First-principles data

compound; space group; method; remark; result; observed
orthorhombic Fe₂LiRbO₄; Pma2, #28; r²SCAN; -; "E(lowest non-altermagnetic order) − E(lowest altermagnetic order) 47.6 meV per magnetic atom; mean altermagnetic spin-splitting energy ⟨ΔE⟩ 0.015 eV; largest altermagnetic splitting between spin-up and spin-down bands 0.08 eV"; -
monoclinic NaCO₃; P2₁/c, #14; r²SCAN; -; theoretical electronic band gap 1.35 eV; -
orthorhombic FeVB₂; Pmc2₁, #26; r²SCAN; -; "rigidity modulus 202 GPa; Young's modulus of elasticity 478 GPa"; -
tetragonal BiMgK; P4/nmm, #129; DD-r2SCANH with spin-orbit coupling; -; theoretical electronic band gap 0.89 eV; band gap = 0.02 eV (single crystal, 5.2 K, scanning tunnelling spectroscopy)
triclinic VAl₃O₆; P-1, #2; r2SCAN+U; -; theoretical electronic band gap 1.60 eV; -
tetragonal NpCsO₄; P4/nmm, #129; r²SCAN; -; volume per atom 17.9 Å^3/atom; -
fluorite-type strontium dichloride; Fm-3m, #225; r2SCAN+rVV10; -; magnetization M 0.00 Bohr magnetons per atom; -
double perovskite MoMnBa₂O₆; -; PBEsol+DMFT at 600 K; -; magnetic-ion share of the DOS at whichever edge of that gap has the smaller share 2 %; -
Y3BiSe6; P21/m; r2SCAN+D4; -; magnetization M 0.00 Bohr magnetons per atom; -
cubic ReScEuH₆; F-43m, #216; r²SCAN; -; "density 7.23 g/cm^3; decomposition energy (negative if stable) 13 meV per atom; crystal binding energy relative to isolated atoms 3.61 eV/atom; D(EF) 0.16 per eV per atom"; -
FeBr3; R-3; r2SCAN+U; -; magnetization M 0.00 Bohr magnetons per atom; -
Cs3Rb2CuSb2; R-3m; r2SCAN+rVV10; -; magnetization M 0.00 Bohr magnetons per atom; -
rocksaline MoMgN₂; -; r²SCAN; -; volume per atom 9.6 Å^3/atom; volume = 9.68 Å³/atom (298 K, diffraction)
tetragonal disodium sulfate (Na₂SO₄); I-42d, #122; PBE; -; "density 2.30 g/cm^3; decomposition energy (negative if stable) 19 meV per atom; crystal binding energy relative to isolated atoms 4.31 eV/atom"; "Na2SO4 (Fddd): cohesive energy = 2877.2 kJ/mol (enthalpy of atomisation at 298 K); Na2SO4 (thenardite, Fddd): density = 2.68 g/cm³"
cubic Pt₅Gd; F-43m, #216; r²SCAN; -; formation energy per atom -0.65 eV/atom; -
rhombohedral Fe₃ZnO₆; R3, #146; r2SCAN+U; the magnetic order is undecided; magnetization M 0.10 Bohr magnetons per atom; -